Computed values

monoclinic Al8 Nb1 Ti3 (space group Cm, No. 8), under uniaxial strain of +1% in the [010] direction by r²SCAN → volume 15.8 Å³/atom
Pb5STe4 (space group R-3m), +1.5% biaxial strain in the (11-20) plane by HSE06 → calculated E$_{g}$ (direct) 1.103 eV
1T-niobium diselenide, under uniaxial strain of +2.4% in the [11-20] direction by N12-SX → density of states within about 0.2 eV of the Fermi energy 0.472 states/eV per atom, average electron speed at the Fermi level 5.990 10⁵ m/s
rhombohedral Fe3 Hf1 P2 Ti1 (space group R3m, No. 160) by HSE06 → threshold energy for strong absorption (10 per micrometer) 2.216 eV, R at 589 nm 46.44 %, n(589 nm) 5.263, 589 nm extinction coefficient 0.287, n(193 nm) 2.038, 193 nm extinction coefficient 2.540
orthorhombic Ba1 Bi2 (space group Cmcm, No. 63) by MACE-MPA-0 (machine-learned potential) → enthalpy of formation -0.64 eV/atom
trigonal Hf2 S2 Se4 V1 (space group P-3m1, No. 164), under uniaxial strain of -0.8% in the [0001] direction by rVV10 → density of states within about 0.2 eV of the Fermi energy 0.267 states/eV per atom, spin polarisation in the vicinity of the Fermi level 76.52 %, maximum spin magnetic moment on a single atom 1.269 μ_B, strain energy E$_{s}$ 0.205 meV atom⁻¹, uniaxial normal stress (compression negative) -0.325 GPa
tetragonal Au4 Ca5 Mg1 (space group P4/mmm, No. 123) by SevenNet-0 (machine-learned potential) → wavenumber of the lowest-lying optical phonon at the Brillouin zone centre (negative if imaginary) 26.07 cm^-1
rutile tin dioxide (space group P4$_{2}$/mnm, No. 136), (100) in-plane biaxial strain of -1.5% by PBEsol → volume 12.1 Å³/atom; vs measured: unstrained SnO2 (P42/mnm): volume = 11.91 Å³/atom (diffraction)
rhombohedral Bi2 Pb1 S4 (space group R-3m, No. 166) by r²SCAN+rVV10 → enthalpy of formation -0.54 eV/atom
monoclinic Ag2 Cu1 Fe1 O4 (space group P2/m, No. 10), [010], [001] shear strain component = +4.5% by PBEsol → density of states within about 0.2 eV of the Fermi energy 0.489 states/eV per atom, spin polarisation in the vicinity of the Fermi level -52.50 %, maximum spin magnetic moment on a single atom 1.473 μ_B, strain energy E$_{s}$ 1.634 meV atom⁻¹, shear stress σ$_{s}$ 0.988 GPa
trigonal ordered W$_{0.5}$Mo$_{0.5}$S$_{0.5}$SeTe$_{0.5}$ (space group P3m1, No. 156), biaxially strained by +2% in the (0001) plane, cell otherwise fixed by r²SCAN+D3(BJ) → mean nearest-neighbour distance 2.564 Å, shortest Se–neighbor distance in the first coordination shell 2.546 Å, d$_{max}$ from Se to its first coordination shell 2.550 Å
monoclinic Al2 As2 Ga3 N3 (space group C2, No. 5) by PBEsol → volume 14.7 Å³/atom